Calculated properties

With r²SCAN, we obtain for AlSi4C4N (space group R3m, No. 160) a formation energy of -0.5 eV per atom.
Calculations on the Li4Mn3Ga2Te9 (100) surface (space group C2, No. 5) with r²SCAN yield a surface energy of 0.3 J/m².
With r2SCAN+rVV10, we obtain for CuTiO2(TeO3) (space group P21/c) a density of 5.32 g/cm³, an energy above competing phases of 49 meV/atom and a cohesive energy of 5.07 eV/atom.
Calculations on MgCdGe2As2P2 (space group C2) with r2SCAN+rVV10 yield a bulk modulus of 68 GPa.
With r2SCAN+rVV10, we obtain for AuRuF7 (space group P21/m, No. 11) (remark: the magnetic order is undecided) a magnetic moment of 0.0 μB per atom.
Calculations on NaLiTi3(CN2)3N2 (space group Cm, No. 8) with r²SCAN yield a density of 3.06 g/cm³, an energy above competing phases of 252 meV/atom, a cohesive energy of 5.57 eV/atom and a states at Fermi level of 0.27 per eV per atom.
Calculations on Ni(NH2SO3)2·4H2O (space group P-1, No. 2) with r2SCAN+rVV10 (remark: the magnetic order is undecided) yield a magnetic moment of 0.1 μB per atom.
Calculations on Ti2Mn3CoGa2 (space group Pn-3m, No. 224) with r²SCAN yield a shear modulus of 64 GPa and a Young's modulus of 153 GPa.
Calculations on Ge2S3F2 (space group Pnma) with r2SCAN+rVV10 yield a calculated least direct gap of 3.37 eV.
With r²SCAN, we obtain for AsSe2 (space group P21, No. 4) an electronic permittivity by r2SCAN of 10.20.
With r²SCAN, we obtain for ZrNbMoN5 (space group Pnma, No. 62) (nonmagnetic calculation) a density of 5.45 g/cm³ and a cohesive energy of 6.21 eV/atom.
With r²SCAN, we obtain for Ca3RuInP4 (space group C2/m, No. 12) a density of 3.83 g/cm³, an energy above competing phases of 56 meV/atom, a cohesive energy of 4.19 eV/atom and a states at Fermi level of 0.15 per eV per atom.
With r2SCAN+rVV10, we obtain for the PH4Br (211) surface (space group P4/nmm, No. 129) a surface energy of 0.3 J/m².
Calculations on LaY2H6 (space group Immm, No. 71) with derived from the RPA on formation and cohesion (on r2SCAN's orbitals) yield a formation energy per H atom by the RPA of -1.07 eV.
With r2SCAN+rVV10, we obtain for UReO6 (space group P21/c, No. 14) a magnetic moment of 0.0 μB per atom.
With r²SCAN, we obtain for CsCe(BN2)(CN2) (space group P-1, No. 2) a volume of 18 Å³ per atom.
With derived from a Pourbaix diagram (r2SCAN, with tabulated energies of ions and oxides), we obtain for orthorhombic CoTe2 (space group Pnnm, No. 58) a largest driving force per Co atom to decompose in water at pH 0 from −0.2 to 0.2 V of 0.89 eV.
Calculations on Mg5P3 (space group R-3m, No. 166) with r2SCAN+rVV10 yield a magnetic moment of 0.0 μB per atom.
With r²SCAN, we obtain for La3MnFe2C6 (space group Amm2, No. 38) a largest atomic moment of 2.74 μB, a magnetisation of 0.00 T, a size of the spin polarisation at Fermi level of 0.00 % and a lead of parallel spins over the best other order of -22 meV per magnetic atom.
With r²SCAN, we obtain for the PdGaAl (111) surface (space group F-43m, No. 216) a surface energy of 1.1 J/m².
When Fe2TiO5 (pseudobrookite, Cmcm) is measured, the density is 4.39 g/cm³ (mineral specific gravity). With r2SCAN+U, we obtain for Fe2TiO5 (space group C2) a density of 4.73 g/cm³.
As measured, RuO2 (P42/mnm) has a work function of 4.9 eV. Calculations on the rutile RuO2 (101) surface with GGA-PBEsol yield a work function of 5.2 eV.
In the lab, BaI2 (Pnma) shows a volume of 42.18 Å³/atom (diffraction). Calculations on BaI2 (space group P42/mnm, No. 136) with r²SCAN yield a volume of 57 Å³ per atom.
With r2SCAN+rVV10, we obtain for Ni2H(OH) (space group P-3m1, No. 164) a largest atomic moment of 1.34 μB, a magnetisation of 0.00 T, a size of the spin polarisation at Fermi level of 0.00 % and a lead of parallel spins over the best other order of -63 meV per magnetic atom.